[LDA] HfCu2Si2 in I4/mmm: density of states within about 0.2 eV of the Fermi energy = 0.255 states/eV per atom
[HSE06] NaLiCO3 in P63/mmc: atomic volume = 12.0 A^3/atom; vs lab value: NaLiCO3 (P1): volume 10.78 Å³/atom (295 K, diffraction)
[r²SCAN] (11-20) SrCaCu2P2 surface in P-3m1, 8.0 Å thin film: electron affinity χ = 2.50 eV
[MACE-MPA-0 (machine-learned potential)] V2Sn in I4/mmm, (100) surface, 8.1 Å film: surface formation energy = 1.73 J/m²
[HSE06] YPd2Sn in P6_3/mmc, neutral antisite tin on the yttrium sublattice (Sn(Y)), 32-atom supercell, referenced to the pure elements (remark: doubtful: it includes the strain energy of another functional's geometry): defect formation energy = 1.95 eV
[HSE06] Mg3Cu8In in Cm, lithium on the copper site (Li(Cu)) (site 1 of 4), sublattice concentration 1/24: density of states within about 0.4 eV of the Fermi energy = 0.328 states/eV per atom
[PBEsol] Zr2PdAl in P4/mmm, Ta substituting for Zr, 1 in 16: substitution energy = 0.66 eV
[GW (G0W0@HSE06)] ScRhTe in F-43m: calculated band gap E_g = 0.83 eV
[r²SCAN] Hf4ZrC5 in I4/m: unit-cell edge length a = 7.360 Å, lattice parameter c = 4.655 Å, mass per unit volume = 11.40 g/cm^3, average nearest-neighbor distance ⟨d_NN⟩ = 2.318 Å, separation of the closest pair of atoms = 2.315 Å
[PBEsol] Sc5Ir3 in P6_3/mcm, neutral antisite scandium on the iridium sublattice (Sc(Ir)), simulation box of 32 atoms: density of states within about 0.4 eV of the Fermi energy = 0.893 states/eV per atom
[PBEsol+DMFT] CoAuSn4 in P4/mmm: max. long-lived d moment (PM state) = 0.144 μB, largest instantaneous d-shell magnetic moment = 1.362 μB, effective mass enhancement = 1.198
[r²SCAN] Hf2N in P-3m1: K_0 = 190 GPa
[DD-r2SCANH] Na2MnTeO6 in R3, selenium on the oxygen site (Se(O)) (3-fold site), sublattice concentration 1/24: calculated widest gap in the density of states around E_F = 3.327 eV, calculated HOMO-LUMO energy gap ΔE_HL = 3.327 eV, total spin magnetic moment of the cell = 12 μB, max. atomic spin moment m_s = 2.917 μB
[r²SCAN] Hf2Pt2AlSb in I-42d: atomic volume = 20.5 A^3/atom
[r2SCAN+SOC] Rh2Pt in I4/mmm: density of states within about 0.4 eV of the Fermi energy = 1.458 states/eV per atom
[r2SCAN-L] La7Pt28Al19Sn2 in P-1, middle dopant pair: density of states within about 0.4 eV of the Fermi energy = 0.304 states/eV per atom
[HSEsol] (110) ZrTiPd2 surface in P4/mmm, 8.7 Å thin film: density of states within about 0.2 eV of the Fermi energy = 0.780 states/eV per atom
[HISS] Bi2Sb2S3Te3, neutral sulfur vacancy (V(S)) (next to 1 Bi and 2 Sb) in a sheet, simulation box of 20 atoms (remark: doubtful): calculated widest gap in the density of states around E_F = 0.623 eV
[vdW-DF-cx] (101) Ti2Ni2Al surface in P4/mbm, 9.6 Å thin film: workfunction = 3.33 eV
[HSE06] CoCr2Se4 in C2/m: magnetization M = 1.00 μB per atom
[r²SCAN] dizirconium silicide in I4/mcm: density of states within about 0.4 eV of the Fermi energy = 0.528 states/eV per atom
[HISS] (11-20) In2Al3P3Sb2 surface in R3m, 6.2 Å thin film: electron affinity χ = 4.65 eV
[PBEsol+DMFT] Fe5Al8 in I-43m, Mn substituting for Al (12-fold site), 1 in 16: max. long-lived d moment (PM state) = 2.313 μB, largest instantaneous d-shell magnetic moment = 2.772 μB
[PET-MAD-S 1.6 (machine-learned potential)] Li3AcBi2 in P-3m1: atomic volume = 26.1 A^3/atom